Computed values

DFT-HSE06 gives tetragonal Rb2MoF4Br2 in I4/mmm a calculated bandgap energy of 2.54 eV. HISS gives rhombohedral Hf2GaC in R-3m (-0.75% uniaxial strain along [11-20]) a calculated bandgap energy of 0.00 eV. GAM predicts that trigonal ZrTiSnSe6 in P3m1 (remark: doubtful: the gap is so narrow that the bands may be crossed or inverted) has a calculated bandgap energy of 0.08 eV. mBEEF gives tetragonal CaNiGeSi2 in I4mm a calculated bandgap energy of 0.00 eV. rVV10 predicts that rhombohedral Ba3In4O9 in R-3 (on the lattice of Ba3Sc4O9) has a calculated bandgap energy of 1.98 eV. SCAN predicts that orthorhombic AlB4P4Sb in Imm2 (remark: doubtful: so small a gap may close between the k-points) has a calculated bandgap energy of 0.04 eV. DD-RSH-CAM gives cubic KBa2O6I in Fm-3m a calculated bandgap energy of 7.20 eV. evGW0@r2SCAN gives tetragonal YAgS2 in P-421m a calculated bandgap energy of 2.39 eV. DFT-HSE06 gives hexagonal Zn2NiSi in P63/mmc a calculated bandgap energy of 0.00 eV. DFT-HSE06 gives tetragonal Mn3CuN in P-4m2 a calculated bandgap energy of 0.00 eV. DFT-HSE06 gives monoclinic ordered PbSe0.8Te0.2 in C2/m (+1.5% uniaxial strain along [001], other dimensions held) a calculated bandgap energy of 0.82 eV. GW (G₀W₀@HSE06) gives monoclinic POFCl2 in P21/c (at 6 GPa) a calculated bandgap energy of 9.26 eV. vdW-DF-cx gives cubic Sc2IrZn in Fm-3m a calculated bandgap energy of 0.00 eV. evGW0@r2SCAN gives trigonal ordered Al0.125Ga0.875N in P3m1 a calculated bandgap energy of 3.73 eV. DFT (LDA) predicts that trigonal BaRuFeSe6 in P312 has a calculated bandgap energy of 0.00 eV. DFT (LDA) gives A15 V3Pt in Pm-3n (+1.6% biaxial strain in the (001) plane) a calculated bandgap energy of 0.00 eV. As measured, unstrained V3Pt (Pm-3n) has a band gap of 0 eV (a metal, no gap). DFT-PBEsol predicts that tetragonal Pt2Pd3 in I4/mmm (+0.5% biaxial strain in the (110) plane) has a calculated bandgap energy of 0.00 eV. DFT-HSE06 gives orthorhombic KLi2Bi in Pmmn a calculated bandgap energy of 0.77 eV. AM05 predicts that tetragonal Ba2CrVSO5 in I4mm (remark: not the ground state; doubtful: the gap is so narrow that the bands may be crossed or inverted) has a calculated bandgap energy of 0.11 eV. PBEsol+U gives cubic MnZrF6 (+1% biaxial strain in the (001) plane, other dimensions held) a calculated bandgap energy of 4.86 eV. SOGGA11-X gives orthorhombic InAl2N3 in Imm2 a calculated bandgap energy of 4.88 eV. vdW-DF2 gives half-Heusler HfIrSb (remark: doubtful: the gap is so narrow that the bands may be crossed or inverted) a calculated bandgap energy of 0.07 eV. B3LYP gives rutile GeO2 (+2.25% shear strain between [001] and [110]) a calculated bandgap energy of 3.65 eV. When unstrained GeO2 (rutile, P42/mnm) is measured, the band gap is 4.6 eV. DFT-HSE06 predicts that NaSbW2O8 in I-4 has a calculated bandgap energy of 3.34 eV.